DFT results

At the mBJ level, AlGaN2 [R3m] shows a calculated smallest valence-to-conduction band gap at the same k-point of 3.621 eV.
At the DFT-LDA level, CsBrF6 [R-3m] (remark: without LO-TO splitting) shows a highest phonon wavenumber at q = 0 (without LO–TO splitting) of 554 cm-1. When CsBrF6 (R-3) is measured, the highest zone-centre phonon is 562 cm⁻¹ (powder, Raman).
According to GW (G₀W₀@r2SCAN), AlInP2 [P-4m2] (+1% biaxial strain in the (001) plane) has a calculated smallest valence-to-conduction band gap at the same k-point of 2.566 eV. When Al0.5In0.5P (alloy, F-43m) is measured, the smallest direct gap is 2.69 eV (film, 5 K).
At the HSE06 hybrid DFT level, SbSc2Te [R-3m] shows an average volume per atom of 25.2 Å³ per atom.
According to DFT (PBEsol), C3Si2Ti [P3m1] (on the lattice of TaSi2C3) (remark: without LO-TO splitting) has a highest phonon wavenumber at q = 0 (without LO–TO splitting) of 771 cm-1.
According to PET-MAD-S 1.6 (machine-learned potential), C4Ge3Ti [P3m1] has a Hill shear modulus of 108.3 GPa, a Young's modulus E in the Hill approximation of 266.2 GPa, a single-crystal elastic constant C11 of 346.2 GPa, a single-crystal elastic constant C12 of 91.69 GPa, a single-crystal elastic constant C13 of 56.17 GPa and a single-crystal elastic constant C33 of 370.5 GPa.
At the r2SCAN+rVV10 level, NiSi3Sr2 [Pmm2] shows an average volume per atom of 21.9 Å³ per atom.
According to HISS, Ag2BrICl2 [P1] has a N(E) within ~0.4 eV of E_F of 0.337 states/eV per atom.
At the HSE06 hybrid DFT level, Cu3NiY4 [P4/mmm] shows a N(E) within ~0.2 eV of E_F of 0.625 states/eV per atom.
At the SOGGA level, Ca2NaOSb [P4/mmm] shows an elastic Debye temperature θ_D of 410.4 K.
According to PET-MAD-S 1.6 (machine-learned potential), LuO4Ta [P2/c] (+0.8% uniaxial strain along [010]) has an energy relative to the unstrained structure of 0.298 meV atom⁻¹ and a uniaxial stress σ (positive in tension) of 0.976 GPa.
According to HSE06 hybrid DFT, CuMnZn6 [P4/mmm] (remark: without LO-TO splitting) has a highest phonon wavenumber at q = 0 (without LO–TO splitting) of 207 cm-1.
According to OFR2, CdMgO4V [Cm] has an enthalpy of formation of -2.08 eV/atom.
At the optB86b-vdW level, P2SSe2 [R-3m] shows a calculated energy gap of 0.25 eV.
According to PET-MAD-S 1.6 (machine-learned potential), GaGe2MgSr [I-4m2] (remark: without LO-TO splitting) has a highest phonon wavenumber at q = 0 (without LO–TO splitting) of 264 cm-1.
According to r2SCAN+D3(BJ), As2Se3 [C2/m] (+3% uniaxial strain along [100], other dimensions held) has an average distance from each atom to its closest neighbor of 2.475 Å, a d_min(As–first shell) of 2.417 Å and a longest As–X distance (X = first-shell neighbor) of 2.882 Å.